Computed values

When CdBr2 (P-4m2) is calculated with PBE+D3(BJ), the V/N is 33.3 A^3/atom.

When Ge7Si (P3m1) is calculated with HSE06@PBE, the calculated largest gap near E_F is 0.681 eV and the calculated HOMO-LUMO energy gap ΔE_HL is 0.681 eV.

We ran PBEsol on SnSi5C6 (Cm) and found that its formation energy is -0.03 eV per atom.

When the (11-20) surface of Na2ClBr (R-3m) (10.4 Å film) is calculated with HSE03, the electron affinity (EA) is 2.00 eV.

When ScAlN2 (Cm) is calculated with PBE, the average bond length from Al to its 4 closest atoms is 1.916 angstrom and the average bond length from Sc to its 4 closest atoms is 2.117 angstrom.

When antimony replacing tellurium in PbTe (Fm-3m) (1 out of 16) is calculated with LDA, the a is 6.363 angstrom, the doped-site bond distance d_avg, averaged over the 6 nearest neighbours is 3.112 angstrom and the change in average atomic volume is -0.929 %.

When arsenic replacing selenium (next to 6 Sb) in BiSb3Se3Te3 (Cm) (1 out of 9) is calculated with PBE+D3(BJ), the a is 7.219 angstrom, the b is 4.161 angstrom, the c-axis length is 19.38 angstrom, the doped-site bond distance d_avg, averaged over the 6 nearest neighbours is 2.917 angstrom and the change in average atomic volume is -1.160 %.

We ran PBE on open-framework Si (Si24) and found that its V/N is 22.0 A^3/atom. When Si (Fd-3m) is measured, the volume is 20.02 Å³/atom (298 K, diffraction).

We ran PBE on alpha-MoSi2(001) surface (I4/mmm) (slab thickness = 3.9 Å) (remark: doubtful: it includes the strain energy of another functional's geometry) and found that its surface energy γ is 2.30 J/m2.

We ran HSE06@PBE on a 2D sheet of H5As3O10 (P-1) (2-layer-thick film) and found that its electron affinity (EA) is 3.74 eV.

When TaNbC2(11-20) surface (P-6m2) (slab thickness = 5.6 Å) is calculated with PBE, the surface energy γ is 2.07 J/m2.

When zinc-blende HgTe(110) surface (slab thickness = 14.0 Å) is calculated with PBEsol, the calculated minimum direct energy gap is 0.281 eV. Experiment gives bulk HgTe (zincblende, F-43m) a band gap of 0.0 eV (298 K, zero-gap, direct).

We ran PBEsol on bcc Fe(001) surface (Im-3m) (slab thickness = 5.7 Å) and found that its magnetic moment is 2.72 μB/atom.

When Zn6S2Se3Te (P3m1) is calculated with r2SCAN, the a is 3.994 angstrom and the c-axis length is 19.62 angstrom.

When AlIn3N4 (P3m1) is calculated with PBE, the V/N is 14.6 A^3/atom.

We ran PBE on SrH2(111) surface (Fm-3m) (slab thickness = 10.2 Å) and found that its electron affinity (EA) is 2.50 eV.